| compound | symmetry | case | method | remark | result | measured |
|---|---|---|---|---|---|---|
| Mo1 Ru1 Si1 | F-43m, cubic | - | GGA-PBEsol | - | frequency of the lowest Γ-point optical mode (negative values denote imaginary frequencies) 231.1 1/cm | - |
| HfPtSe4 | P2/m | - | vdW-DF2 | - | frequency of the lowest Γ-point optical mode (negative values denote imaginary frequencies) -56.26 1/cm | - |
| O2 Zr1 | P4_2/nmc, tetragonal | uniaxial [001] strain of +2.4% | MACE-MPA-0 (machine-learned potential) | - | frequency of the lowest Γ-point optical mode (negative values denote imaginary frequencies) -53.53 1/cm | - |
| ordered Na0.5Li0.5ScTe2 | P4/mmm, tetragonal | - | r2SCAN meta-GGA | - | frequency of the lowest Γ-point optical mode (negative values denote imaginary frequencies) 38.87 1/cm | - |
| Al4PAs3 | P3m1 | - | GGA-PBE | - | frequency of the lowest Γ-point optical mode (negative values denote imaginary frequencies) 59.52 1/cm | - |
| ordered Cd0.25Hg0.75S0.875Se0.125 | Cm, monoclinic | - | Stillinger-Weber (force field) | - | frequency of the lowest Γ-point optical mode (negative values denote imaginary frequencies) 39.41 1/cm | - |
| Hf2 Nb1 Si4 Zr1 | Pmmm, orthorhombic | - | PET-OMat-S (machine-learned potential) | - | frequency of the lowest Γ-point optical mode (negative values denote imaginary frequencies) -58.82 1/cm | - |
| ordered Hg0.5Zn0.5S | P6_3mc, hexagonal | - | GGA-PBEsol | - | frequency of the lowest Γ-point optical mode (negative values denote imaginary frequencies) 24.13 1/cm | - |
| rhombohedral WS2 | - | uniaxial [11-20] strain of +0.8% | PBE+D3(BJ) | - | frequency of the lowest Γ-point optical mode (negative values denote imaginary frequencies) 294.5 1/cm; ⟨ε_∞⟩ 11.83; directionally averaged long-wavelength refractive index 3.440 | unstrained WS2 (3R, R3m): electronic permittivity 19 (in the basal plane, 298 K, derived from reflectance at 0.83 um); unstrained WS2 (P63/mmc): refractive index 3.75 (at 1550 nm, in the basal plane, spectroscopic ellipsometry) |
| ordered Cs0.5Na0.5Cl | Cmcm, orthorhombic | - | PET-OMat-S (machine-learned potential) | - | frequency of the lowest Γ-point optical mode (negative values denote imaginary frequencies) 23.57 1/cm | - |
| double perovskite Cs2AgSbCl6 | Fm-3m, cubic | - | GGA-PBE | - | frequency of the lowest Γ-point optical mode (negative values denote imaginary frequencies) 17.37 1/cm; ⟨ε_∞⟩ 4.322; directionally averaged long-wavelength refractive index 2.079; refractive index difference n_e − n_o 0.000 | - |
| Ba3 Nb1 O9 Ti2 | P4/mmm, tetragonal | - | SevenNet-0 (machine-learned potential) | - | frequency of the lowest Γ-point optical mode (negative values denote imaginary frequencies) -208.6 1/cm | - |
| Cs2 F6 Si1 | Fm-3m, cubic | uniaxial [111] strain of +1% | r²SCAN+D3(BJ) | - | frequency of the lowest Γ-point optical mode (negative values denote imaginary frequencies) 67.62 1/cm; ⟨ε_∞⟩ 1.985; directionally averaged long-wavelength refractive index 1.409; refractive index difference n_e − n_o 0.000 | unstrained Cs2 F6 Si1 (cubic, Fm-3m): refractive index 1.391 (at 589 nm) |
| Cs2 Fe1 Mn1 S4 | Imm2, orthorhombic | - | PET-OMat-S (machine-learned potential) | not the ground state | frequency of the lowest Γ-point optical mode (negative values denote imaginary frequencies) 26.83 1/cm | - |
| antifluorite Li2Te | Fm-3m, cubic | uniaxial [001] strain of +0.75% | PBEsol+D3(BJ) | - | frequency of the lowest Γ-point optical mode (negative values denote imaginary frequencies) 287.3 1/cm | - |
| ordered Hg0.25Zn0.75S0.5Se0.5 | P3m1, trigonal | - | r²SCAN+D3(BJ) | - | frequency of the lowest Γ-point optical mode (negative values denote imaginary frequencies) 26.63 1/cm | - |
| Mo2 W1 | P-3m1, trigonal | uniaxial [0001] strain of +1.2% | EAM (force field) | - | frequency of the lowest Γ-point optical mode (negative values denote imaginary frequencies) 160.4 1/cm | - |
| AlW | Cmmm | - | r2SCAN meta-GGA | - | frequency of the lowest Γ-point optical mode (negative values denote imaginary frequencies) 62.05 1/cm | - |
| GeZrN2 | P4/mmm | - | GGA-PBEsol | - | frequency of the lowest Γ-point optical mode (negative values denote imaginary frequencies) -160.9 1/cm | - |
| C1 Ge2 O2 | I-4m2, tetragonal | (001) in-plane biaxial strain of +1% | PBE+D3 | - | frequency of the lowest Γ-point optical mode (negative values denote imaginary frequencies) 168.5 1/cm | - |
| HgCd3S3Se | P3m1 | - | Stillinger-Weber (force field) | - | frequency of the lowest Γ-point optical mode (negative values denote imaginary frequencies) 46.91 1/cm | - |
| Ge1 In4 O8 | C2/m, monoclinic | - | MACE-MPA-0 (machine-learned potential) | - | frequency of the lowest Γ-point optical mode (negative values denote imaginary frequencies) -49.43 1/cm | - |
| delafossite AgAlO2 | R-3m | -3.6% uniaxial strain along [0001], other dimensions held | PET-OMat-S (machine-learned potential) | - | frequency of the lowest Γ-point optical mode (negative values denote imaginary frequencies) 92.71 1/cm | - |
| Al2 Hf1 O6 Pb1 | Imm2, orthorhombic | - | MACE-MPA-0 (machine-learned potential) | - | frequency of the lowest Γ-point optical mode (negative values denote imaginary frequencies) -169.7 1/cm | - |
| Ni3 Sb1 | P6_3/mmc, hexagonal | (0001) in-plane biaxial strain of +1% | PET-OMAD-S (machine-learned potential) | - | frequency of the lowest Γ-point optical mode (negative values denote imaginary frequencies) 100.1 1/cm | - |
| Cd4HgTe5 | P3m1 | - | PET-MAD-S 1.6 (machine-learned potential) | - | frequency of the lowest Γ-point optical mode (negative values denote imaginary frequencies) 11.00 1/cm | - |
| ordered Mg0.5Cd0.5S | R-3m, rhombohedral | at p = 4 GPa | GGA-PBE | - | frequency of the lowest Γ-point optical mode (negative values denote imaginary frequencies) 121.8 1/cm | - |
| AlNbO4 | Cmmm | - | GGA-PBE | - | frequency of the lowest Γ-point optical mode (negative values denote imaginary frequencies) -97.54 1/cm; ⟨ε_∞⟩ 5.149; directionally averaged long-wavelength refractive index 2.269 | - |
| ordered Cd0.5Hg0.5Se | P3m1, trigonal | - | GGA-PBEsol | - | frequency of the lowest Γ-point optical mode (negative values denote imaginary frequencies) 24.66 1/cm | - |
| ordered In0.5Ga0.5Sb | Pmc2_1, orthorhombic | - | PET-OMat-S+D3(BJ) (machine-learned potential) | - | frequency of the lowest Γ-point optical mode (negative values denote imaginary frequencies) 25.97 1/cm | - |
| ordered GaSb0.5As0.25P0.25 | P-42m, tetragonal | - | GGA-PBE | - | frequency of the lowest Γ-point optical mode (negative values denote imaginary frequencies) 60.80 1/cm | - |
| Cs2 F6 Pb1 | Fm-3m, cubic | lattice fixed to that of Cs2GeF6 | GGA-PBE | - | frequency of the lowest Γ-point optical mode (negative values denote imaginary frequencies) 49.21 1/cm; ⟨ε_∞⟩ 2.269; directionally averaged long-wavelength refractive index 1.506; refractive index difference n_e − n_o 0.000 | - |